Computed values

## rock-salt ZnO, initial structure: rock salt
rigid-ion Morse (force field) results
volume: 9.1 Å³/atom
expt.: ZnO (P63mc): volume 11.80 Å³/atom (diffraction)

## GePbO2 (P4mm), at 3 GPa
PBE+U results
volume: 16.0 Å³/atom

## PdTiZr$_2$Si$_4$ (Pm, #6)
PET-OMAD-S (machine-learned potential) results
volume: 16.0 Å³/atom

## NaZnHBr2 (Pmmm), at 5 GPa
PBE results
volume: 18.5 Å³/atom

## ScLaB$_2$S$_6$ (R$\bar{3}$, #148)
PBEsol results
volume: 21.4 Å³/atom

## SSb2SeTe (R3m)
PBE+D3(BJ) results
volume: 26.8 Å³/atom

## Pd$_3$Co$_5$ (P$\bar{6}$m2, #187), ε_[0001] = +1%, uniaxial
MACE-MPA-0 (machine-learned potential) results
volume: 12.9 Å³/atom

## LaAsP2 (C2/m), -3% biaxial strain in the (010) plane
PET-OMat-S (machine-learned potential) results
volume: 20.9 Å³/atom

## Zr2Nb3C2N3 (I4mm), +1.5% biaxial strain in the (100) plane
PET-MAD-S 1.6 (machine-learned potential) results
volume: 11.9 Å³/atom

## AgCo (P$\bar{6}$m2, #187)
revPBE results
volume: 15.0 Å³/atom

## Co$_7$Hf$_4$Ge$_6$ (Im$\bar{3}$m, #229), biaxially strained by -4.5% in the (001) plane
PBE results
volume: 13.4 Å³/atom

## TiSiC$_2$ (P3m1, #156)
r²SCAN+rVV10 results
volume: 11.6 Å³/atom

## CrTi$_3$N$_4$ (Pm$\bar{3}$m, #221)
PBEsol results
volume: 9.1 Å³/atom

## Al$_5$InN$_6$ (Cm, #8), biaxially strained by +2.4% in the (100) plane
r2SCAN results
volume: 11.5 Å³/atom

## Ge$_2$Si (I$\bar{4}$m2, #119), biaxially strained by +2% in the (110) plane
rev-vdW-DF2 results
volume: 23.3 Å³/atom

## ZrHf$_2$SiO$_8$ (Pmm2, #25)
PBE results
volume: 10.9 Å³/atom

## AlNaSi (P4/nmm, #129), biaxially strained by +0.5% in the (110) plane
PET-OMat-S (machine-learned potential) results
volume: 21.1 Å³/atom
expt.: unstrained AlNaSi (P4/nmm): volume 21.03 Å³/atom (diffraction)

## Ti$_2$CN (P4/mmm, #123)
PET-MAD-S 1.6 (machine-learned potential) results
volume: 9.9 Å³/atom

## MgZnO2 (P-4m2), at 5 GPa
r²SCAN+D3(BJ) results
volume: 11.3 Å³/atom

## In$_3$ScO$_6$ (R3, #146)
SevenNet-0 (machine-learned potential) results
volume: 13.0 Å³/atom

## Mn$_2$SSe (R$\bar{3}$m, #166)
PBEsol results
remark: not the ground state
volume: 16.3 Å³/atom

## GaTlZnO$_4$ (R3m, #160), at 4.5 GPa
WC results
volume: 12.1 Å³/atom

## 2H-WSe$_2$, biaxially strained by +0.5% in the (0001) plane
PBE+D3(BJ) results
volume: 20.0 Å³/atom
expt.: unstrained WSe2 (P63/mmc): volume 20.15 Å³/atom (diffraction)

## LiAuSb (F-43m)
LDA results
volume: 20.5 Å³/atom